{"compound": "FeSn3Te", "space_group": "Pm-3m", "method": "r²SCAN+rVV10", "K/μ": 1.88, "compressional wave velocity [km s⁻¹]": 4.28, "shear sound velocity [km s⁻¹]": 2.39, "Debye-averaged speed of sound [km s⁻¹]": 2.66, "Debye temp. [K]": 273, "minimal lattice thermal conductivity (k_min) [W/mK]": 0.60}
{"compound": "Cu6OF11", "space_group": "P1", "method": "DFT (r2SCAN)", "K/μ": 3.12, "compressional wave velocity [km s⁻¹]": 5.33, "shear sound velocity [km s⁻¹]": 2.52, "Debye-averaged speed of sound [km s⁻¹]": 2.84, "Debye temp. [K]": 379, "minimal lattice thermal conductivity (k_min) [W/mK]": 1.2}
{"compound": "YRh2IrC", "space_group": "P4/mmm", "method": "DFT (r2SCAN)", "remark": "metallic, and in good metals electrons carry most of the heat", "K/μ": 2.74, "compressional wave velocity [km s⁻¹]": 5.38, "shear sound velocity [km s⁻¹]": 2.67, "Debye-averaged speed of sound [km s⁻¹]": 2.99, "Debye temp. [K]": 366, "minimal lattice thermal conductivity (k_min) [W/mK]": 1.0}
{"compound": "Ba₂Au₆Si₃", "space_group": "P6̄2m", "method": "DFT (r2SCAN)", "remark": "metallic, and in good metals electrons carry most of the heat", "K/μ": 3.64, "compressional wave velocity [km s⁻¹]": 3.16, "shear sound velocity [km s⁻¹]": 1.41, "Debye-averaged speed of sound [km s⁻¹]": 1.60, "Debye temp. [K]": 169, "minimal lattice thermal conductivity (k_min) [W/mK]": 0.42}
{"compound": "UPdGe", "space_group": "Pnma", "method": "DFT (r2SCAN)", "remark": "metallic, and in good metals electrons carry most of the heat", "K/μ": 2.24, "compressional wave velocity [km s⁻¹]": 3.77, "shear sound velocity [km s⁻¹]": 1.99, "Debye-averaged speed of sound [km s⁻¹]": 2.23, "Debye temp. [K]": 244, "minimal lattice thermal conductivity (k_min) [W/mK]": 0.58}
{"compound": "Ag₃GaAl₂", "space_group": "Pmmn", "method": "DFT (r2SCAN)", "remark": "metallic, and in good metals electrons carry most of the heat", "K/μ": 2.45, "compressional wave velocity [km s⁻¹]": 4.47, "shear sound velocity [km s⁻¹]": 2.30, "Debye-averaged speed of sound [km s⁻¹]": 2.57, "Debye temp. [K]": 301, "minimal lattice thermal conductivity (k_min) [W/mK]": 0.78}
{"compound": "CrGe", "space_group": "Amm2", "experimental value": "CrGe (P213): Debye temperature = 480 K (single crystal, calorimetric, T^3 term of the specific heat below 10 K)", "method": "DFT (r2SCAN)", "remark": "metallic, and in good metals electrons carry most of the heat", "K/μ": 1.15, "compressional wave velocity [km s⁻¹]": 5.28, "shear sound velocity [km s⁻¹]": 3.35, "Debye-averaged speed of sound [km s⁻¹]": 3.68, "Debye temp. [K]": 434, "minimal lattice thermal conductivity (k_min) [W/mK]": 1.0}
{"compound": "Er₄RhIn", "space_group": "F4̄3m", "method": "DFT (r2SCAN)", "remark": "metallic, and in good metals electrons carry most of the heat", "K/μ": 1.95, "compressional wave velocity [km s⁻¹]": 3.48, "shear sound velocity [km s⁻¹]": 1.92, "Debye-averaged speed of sound [km s⁻¹]": 2.14, "Debye temp. [K]": 217, "minimal lattice thermal conductivity (k_min) [W/mK]": 0.47}